[PET-MAD-S 1.6 (machine-learned potential)] Ra2LuSbO6 in Fm-3m: bulk elastic modulus = 121 GPa
[DFT (PBEsol)] ordered MgCo₂As₀.₅P₁.₅ in Amm2: bulk elastic modulus = 153 GPa
[MACE-MPA-0 (machine-learned potential)] Sc2NbVO8 in Amm2: bulk elastic modulus = 76 GPa
[hybrid DFT (HSE06)] intermetallic La₂NiAgZn in P2₁/m: bulk elastic modulus = 52 GPa
[PET-OMat-S (machine-learned potential)] Hf₂Ti₃Si₄ (hafnium titanium silicide) in P2₁/c: bulk elastic modulus = 147 GPa
[DFT (PBEsol)] intermetallic LaRhPdGa₂ in P4/nmm: bulk elastic modulus = 119 GPa
[rVV10] Te2As2S in P-1: bulk elastic modulus = 22 GPa
[HSE06+D3(BJ)] ordered Hf₀.₂₅Zr₀.₂₅Ti₀.₅SSe in C2/m: bulk elastic modulus = 47 GPa
[PET-OMat-S+D3(BJ) (machine-learned potential)] ordered CdS₀.₂₅Se₀.₅Te₀.₂₅ in Amm2: bulk elastic modulus = 48 GPa
[PET-OMAD-S (machine-learned potential)] Cu3AgGa2Al2Te8 in C2: bulk elastic modulus = 52 GPa
[PET-OMAD-S (machine-learned potential)] ordered Mg₀.₂₅Cd₁.₇₅Si in P4̄3m: bulk elastic modulus = 63 GPa
[SevenNet-l3i5 (machine-learned potential)] ZrTiPd2 in P4/mmm: bulk elastic modulus = 148 GPa
[EAM (force field)] PtPdNi2 in R-3m: bulk elastic modulus = 178 GPa
[DFT (PBEsol)] BaHCl2 in P2/m: bulk elastic modulus = 34 GPa
[DFT (PBEsol)] intermetallic Nb₇Ir₆ in R3̄m: bulk elastic modulus = 270 GPa
[MACE-MPA-0 (machine-learned potential)] BaIrS2 in Cmcm: bulk elastic modulus = 55 GPa
[rev-vdW-DF2] Sn₂PtS₆ (tin platinum sulfide) in C2/m: bulk elastic modulus = 41 GPa
[DFT (PBEsol)] ordered In₀.₂₅Al₀.₇₅P₀.₇₅As₀.₂₅ in Pm: bulk elastic modulus = 78 GPa
[SevenNet-0 (machine-learned potential)] intermetallic Fe₃Pd₂Pt₂Ni₂ in Cm (remark: doubtful: it relaxed to a cell whose proportions differ from the given one's by over 8%): bulk elastic modulus = 174 GPa
[PET-OMat-S+D3(BJ) (machine-learned potential)] BiSb3S2Te4 in Pm: bulk elastic modulus = 33 GPa
[DFT (PBEsol)] Sc5Co in C2/m: bulk elastic modulus = 66 GPa
[hybrid DFT (HSE06)] intermetallic Zr₁₀Ga₃Bi₃ in P6̄2m: bulk elastic modulus = 114 GPa
[DFT (r2SCAN)] gallium(III) fluoride in R3̄m (remark: doubtful: two programs disagree under PBEsol): bulk elastic modulus = 129 GPa [experiment: GaF3 (R-3c): bulk modulus 28 GPa (powder, angle-dispersive X-ray diffraction up to 10 GPa)]
[r2SCAN+D3(BJ)] ordered Hf₀.₅Zr₀.₅H₂S₂ in C2/m: bulk elastic modulus = 19 GPa